Calculated properties

r2SCAN run on O3-NaTiO2 (R-3m) finished: atomic volume = 10 Å³/atom
LDA run on Hf-Zr-Mo-Zn compound HfZrMoZn (P4mm, No. 99) finished: enthalpy of formation = -0.2 eV atom⁻¹
r2SCAN run on CaGa2Se4 (I422) (remark: without LO-TO splitting) finished: highest Γ-point phonon frequency = 292 cm-1
BEEF-vdW run on CaRu2P2 (calcium ruthenium phosphide) (I4/mmm, No. 139), on the lattice of YbRu2P2 finished: electronic density of states near the Fermi level (within about 0.2 eV) = 0.287 states/eV per atom
HSE06+D3(BJ) run on PtAsO2F6 (Cmmm, No. 65) finished: enthalpy of formation = -1.0 eV atom⁻¹
optB88-vdW run on In2Ga5AlP8 (indium gallium aluminum phosphide) (P3m1, No. 156) (remark: doubtful: it includes the strain energy of another functional's geometry) finished: enthalpy of formation = -0.4 eV atom⁻¹
AM05+SOC run on Li3CoO4 (lithium cobalt oxide) (Cmmm, No. 65), on the lattice of Li3IrO4 finished: magnetic moment = 0.3 Bohr magnetons per atom
LDA (VWN) run on Mg-In-Zr-Cu compound MgInZr8Cu2 (I4/mmm, No. 139) finished: electronic density of states near the Fermi level (within about 0.4 eV) = 0.871 states/eV per atom
r2SCAN run on Ti-Mo compound TiMo2 (Fmmm, No. 69) finished: atomic volume = 16 Å³/atom
rVV10 run on 3R-NbSe2 (R3m) finished: atomic volume = 23 Å³/atom [measured: volume 21.62 Å³/atom (diffraction)]
LDA run on cubic rhenium trioxide (Pm-3m, No. 221), at 3 GPa finished: atomic volume = 13 Å³/atom [measured: ReO3 (Pm-3m) at ambient pressure: volume 13.02 Å³/atom (diffraction)]
MACE-MPA-0 (machine-learned potential) run on LiPd2H (lithium palladium hydride) (Fd-3m, No. 227) finished: Hill-averaged shear modulus G_H = 6.11 GPa, Hill Young's modulus E_H = 17.74 GPa, elastic modulus C11 = 70.30 GPa, elastic modulus C12 = 57.86 GPa, elastic modulus C44 = 6.03 GPa, Voigt-Reuss-Hill Poisson ratio ν_VRH = 0.452